Computed values

Crystal	Space group	System	Theory	Remark	Result	measured
BiSbSTe2	R3m, no. 160	sheet, 2 layers thick	PBEsol+D3(BJ)	doubtful	EA 3.88 eV	-
cubic cesium tin trichloride	Pm-3m, no. 221	-	PBEsol	-	calculated energy band gap 0.55 eV	band gap 2.83 eV (cubic perovskite, powder, 300 K, UV-visible diffuse reflectance)